According to PBE, SrPbTi2O6 [P4/mmm, No. 123] (under biaxial strain of +2% in the (001) plane, other dimensions fixed) has a calculated direct gap Eg,dir of 1.909 eV.

According to PBE, TiNb2MoCo8 [P-4m2, No. 115] (+2% (100) biaxial strain) has a cell volume per atom of 12.7 Å³/atom.

According to PBE, a two-dimensional crystal of LaYGeI2 (remark: doubtful) has an E_vac − E_CBM of 4.33 eV.

At the PBEsol level, matlockite PbFCl shows a me* of 0.42 m₀.

According to HSE06, a two-dimensional crystal of W3S4Se2 (remark: doubtful) has a VBM depth below vacuum of 5.63 eV.

According to PET-OMat-S (machine-learned potential), Na3Hg [Fm-3m, No. 225] (P = 3 GPa) (remark: without LO-TO splitting) has a highest Γ-point phonon frequency of 169 1/cm.

At the PBEsol level, ordered Ge0.25Si0.75 [P3m1, No. 156] (under biaxial strain of +2.4% in the (0001) plane, other dimensions fixed) (remark: without LO-TO splitting) shows a highest Γ-point phonon frequency of 462 1/cm. Experimentally, Ge0.25Si0.75 (diamond-type random alloy, Fd-3m) has a highest zone-centre phonon of 502 cm⁻¹ (film, 300 K, Raman scattering).

According to PBEsol, antiperovskite tetracobalt nitride (ferromagnetic) has a near-Fermi-level density of states (DOS, window half-width ≈ 0.4 eV) of 1.217 states/eV per atom, a spin polarization near EF of -68.97 % and a largest local magnetic moment (spin contribution) of 1.899 μB. When Co4N (Pm-3m) is measured, the ordered moment is 1.48 μB (film, for Co, 300 K, XMCD).

At the PET-OMat-S (machine-learned potential) level, K3In3Bi2 [P-6m2, No. 187] shows an elastic modulus C11 of 18.36 GPa, an elastic modulus C12 of 28.35 GPa, an elastic modulus C13 of 10.93 GPa, an elastic modulus C33 of 27.33 GPa and an elastic modulus C44 of 3.85 GPa.

At the MACE-MPA-0 (machine-learned potential) level, D022 MoAl3 shows a polycrystalline shear modulus in the Voigt-Reuss-Hill approximation of 81.87 GPa, a VRH-averaged elastic modulus E of 208.2 GPa, an elastic modulus C11 of 225.9 GPa, an elastic modulus C12 of 187.9 GPa, an elastic modulus C13 of 55.75 GPa and an elastic modulus C33 of 316.7 GPa.

According to Tersoff (force field), ordered Si0.5Ge0.5 [P-6m2, No. 187] (+1.6% uniaxial deformation along [11-20], cell otherwise fixed) has a softest optical mode frequency at q = 0 (negative if unstable) of 83.22 1/cm.

According to rev-vdW-DF2, NiSe [R3m] has a calculated Eg of 0.00 eV.

According to MACE-MPA-0 (machine-learned potential), LaTaO4 [P-4m2] has a cell volume per atom of 12.6 Å³/atom. In the lab, LaTaO4 (Cmc21) shows a volume of 13.61 Å³/atom (diffraction).

At the r2SCAN level, Ba2PbSnO6 [Fm-3m, No. 225] shows a softest optical mode frequency at q = 0 (negative if unstable) of -164.7 1/cm.

At the PBE level, hexagonal molybdenum phosphide (P = 10 GPa) shows a cell volume per atom of 13.9 Å³/atom. As measured, MoP (P-6m2) at ambient pressure has a volume of 14.35 Å³/atom (diffraction).

At the PET-OMat-S (machine-learned potential) level, HgCd2S2Se [P3m1, No. 156] shows an elastic modulus C44 of 13.62 GPa.

According to r2SCAN, KFeV2O6 [P4mm, No. 99] has a magnetic moment per atom of 0.00 Bohr magnetons per atom.

At the PBE+D3 level, monoclinic indium monoselenide [C2/m, No. 12] (+2.25% [010] uniaxial strain) shows a cell volume per atom of 27.2 Å³/atom.

At the PET-OMat-S+D3(BJ) (machine-learned potential) level, a two-dimensional crystal of W2MoS6 (in-plane εxx = εyy = -1%) shows an elastic strain energy of 3.018 meV atom⁻¹ and a mean normal membrane stress (tension positive) of -1.711 N/m.

According to LDA, Si2CGe [P3m1, No. 156] (-3.6% uniaxial deformation along [0001], cell otherwise fixed) (remark: without LO-TO splitting) has a highest Γ-point phonon frequency of 778 1/cm.

According to PBEsol+D3(BJ), ordered Ge0.5Si0.5AsCl [Pmm2, No. 25] (remark: doubtful) has a near-Fermi-level density of states (DOS, window half-width ≈ 0.2 eV) of 0.402 states/eV per atom.

At the PBE level, TiRuO4 [P-421m] shows a B0 of 233 GPa.

According to PBE+D3(BJ), MgPb [P4/mmm] (+3.6% biaxial strain in the (001) plane) has a near-Fermi-level density of states (DOS, window half-width ≈ 0.2 eV) of 0.439 states/eV per atom, an average Fermi velocity of 12.31 10⁵ m/s and an average in-plane normal stress (+ tensile, − compressive) of 0.538 GPa.

According to MACE-MPA-0 (machine-learned potential), hexagonal close-packed lanthanum has a cell volume per atom of 37.4 Å³/atom. In experiments on La (Fm-3m), the volume is 37.30 Å³/atom (diffraction).